Compound; Space group; System; Theory; Result; measured
Sc3Ti4Ge2N10; P-3m1; -; r²SCAN; mean atomic volume 10.7 Å3/atom; -
Tl2CdSiTe4; I-42m; (100) face; r²SCAN; E_surf 0.18 J/m2; -
LaSiAs2P; P2_1; -; r2SCAN0; mean atomic volume 23.4 Å3/atom; -
ZnHf2Zr3Ta2O16; P-1; (1-10) surface; r²SCAN; E_surf 1.36 J/m2; -
GaGe2Si4As; I-42m; -; r²SCAN; B_0 80 GPa; -
Sc2MgIr2Sb2; P-4m2; -; r²SCAN; magnetic moment 0.00 μB/atom; -
Pb2In2S5; Cmcm; -; r²SCAN; theoretical VBM–CBM gap 0.72 eV; -
Tl2CaTe2; R-3m; temperature: 600, bands: hse06, carriers: holes, doping: 19; AMSET without the carriers' screening of phonons (r2SCAN's bands fitted to HSE06's, with spin-orbit coupling); "Seebeck coefficient calculated with AMSET at 600 K and a hole concentration of 10¹⁹ cm⁻³ 218 uV/K; AMSET power factor S²σ at optimal hole doping at 600 K 3.5 μW/(cm K²); AMSET best-axis power factor S²σ at optimal hole doping at 600 K 3.7 μW/(cm K²); thermoelectric power factor (PF) anisotropy ratio, best/worst axis, with hole doping optimized for the best axis (AMSET, T = 600 K) 1.2; peak p-type ZT at 600 K with an assumed lattice thermal conductivity 0.17"; -
Sc3O2S2; C2/m; -; r²SCAN; mean atomic volume 15.9 Å3/atom; -
LiCuO2; I4_1/amd; -; HSE; formation energy -1.01 eV per atom; -
CsGe2Br5; P1; -; HSEsol; "theoretical minimum direct band gap 2.32 eV; density 4.10 g/cm3; formation energy ΔE_cp relative to the most competing phases 17 meV per atom"; -
monoclinic ZrO2; P21/c; -; r²SCAN; lattice thermal conductivity along the most conductive direction at 300 K (BTE, r2SCAN) 11.65 W/m·K; -
tetradymite-type Bi2Te2Se; R-3m; -; r2SCAN+rVV10; B_0 30 GPa; Bi2Te2Se (alloy, R-3m): bulk modulus 38.3 GPa (synchrotron powder diffraction)
KTl2La3Se6; P-3m1; -; r²SCAN; mean atomic volume 32.4 Å3/atom; -
Cu2SCl; R3m; -; r²SCAN; B_0 62 GPa; -
Ba2Mg3F10; C2/m; -; r²SCAN; "modulus of rigidity (G) 38 GPa; Young's modulus 98 GPa"; -